Simulation summary

NiO (R-3m), +1.8% shear strain between [1-100] and [0001]
functional: PBEsol
mean nearest-neighbour (NN) spacing: 2.051 Å
minimum distance from O to its nearest neighbors: 2.051 Å
maximum distance from O to its first-shell neighbors: 2.078 Å

orthorhombic perovskite LaScO3, (001) biaxial strain, ε_∥ = +2%, ε_⊥ = 0
functional: PBEsol
mean nearest-neighbour (NN) spacing: 2.171 Å
minimum distance from Sc to its nearest neighbors: 2.110 Å
maximum distance from Sc to its first-shell neighbors: 2.144 Å

RuBr3 (P63/mcm, #193)
functional: r2SCAN+D3(BJ)
a-axis lattice constant: 6.456 Å
lattice parameter c: 5.811 Å
crystallographic density D_x: 5.397 g/cm³
mean nearest-neighbour (NN) spacing: 2.497 Å
minimum distance from Ru to its nearest neighbors: 2.497 Å
maximum distance from Ru to its first-shell neighbors: 2.497 Å
experimental value: a = 6.487, c = 5.859 Å (293 K, diffraction), density = 5.3 g/cm³ (hexagonal)

ReSeTe (P-6m2, #187)
functional: LDA
computed band gap: 0.00 eV

GaInAsBi (R3m)
functional: PET-MAD-S 1.6 (machine-learned potential)
remark: without LO-TO splitting
maximum zone-center phonon frequency (no LO-TO splitting): 234 cm-1

ordered Ba0.5Sr0.5ZrO3 (Pmm2, #25)
functional: SevenNet-0 (machine-learned potential)
remark: without LO-TO splitting
maximum zone-center phonon frequency (no LO-TO splitting): 734 cm-1

NbSiC2 (P63mc, #186)
functional: PBEsol
average DOS within approximately ±0.2 eV of the Fermi level: 0.419 states/eV per atom

cubic SrFeO3, FM spin arrangement
functional: r2SCAN
remark: doubtful: it includes the strain energy of another functional's geometry
ΔH_f: -2.25 eV/atom

BaAg2In (R-3m, #166)
functional: PET-OMat-S (machine-learned potential)
elastic stiffness coefficient c44: 9.47 GPa
ν_VRH: 0.356
v_L (polycrystal): 2.876 km/s
S-wave velocity of the polycrystalline material: 1.362 km/s
Debye temperature from elastic constants: 147.2 K

W3ZrSi5 (Cm, #8)
functional: SevenNet-l3i5 (machine-learned potential)
cell volume per atom: 15.1 Å^3/atom

ordered Si0.5Ge0.5 (P-3m1, #164)
functional: GW (G0W0 from PBE)
computed band gap: 0.91 eV
experimental value: Si0.5Ge0.5 (alloy, amorphous): optical gap = 1.43 eV (film, hydrogenated a-Si,Ge:H, about 50 at.% Ge, magnetron sputtered, Tauc plot)

AgI (F-43m)
functional: PBE
remark: without LO-TO splitting
maximum zone-center phonon frequency (no LO-TO splitting): 90 cm-1
experimental value: AgI (P63mc): highest zone-centre phonon = 112 cm⁻¹ (nanostructure, Raman scattering)

Co2CuPtAl4 (P1, #1)
functional: LAK
computed band gap: 0.00 eV

Be3Cd2Zn2Te7 (R3m, #160)
functional: MACE-MPA-0+D3(BJ) (machine-learned potential)
lowest zone-centre optic mode frequency (negative when imaginary): 17.08 cm-1

GaBPSb (R3m)
functional: PBE
remark: doubtful
static dielectric constant κ: 13.1

HfNbCN (R3m, #160), -1.5% uniaxial deformation along [1-100]
functional: CHGNet 0.3.0 (machine-learned potential)
total energy per atom referenced to zero strain: 1.330 meV/atom
uniaxial normal stress (compression negative): -2.577 GPa

InGa2N3 (Cm, #8), +2% (100) biaxial strain
functional: PET-OMAD-S+D3(BJ) (machine-learned potential)
cell volume per atom: 12.8 Å^3/atom

PbSb2O6 (P-31m), at 3 GPa
functional: HSE06@PBE
computed minimum direct band gap: 3.472 eV

Rh2NiCu2 (Immm)
functional: PBEsol
computed band gap: 0.00 eV

Tl3GeF7 (P4/mbm, #127)
functional: PBEsol
conduction-band effective mass: 0.50 m_e

ordered Ge0.5Si0.5C (P-6m2, #187)
functional: PBE
computed minimum direct band gap: 1.542 eV

wurtzite AlN (P63mc, #186), fixed WN cell
functional: HSE06
computed band gap: 2.64 eV
experimental value: unstrained AlN (P63mc): band gap = 6.02 eV

ordered Mg2Sn0.5Si0.5O4 (C2/m, #12)
functional: PBE
lowest zone-centre optic mode frequency (negative when imaginary): 145.2 cm-1
one-third of the trace of the high-frequency dielectric tensor: 3.311
n_∞ (orientational average): 1.819

ZrMn2 Laves phase
functional: PBE
average DOS within approximately ±0.4 eV of the Fermi level: 1.327 states/eV per atom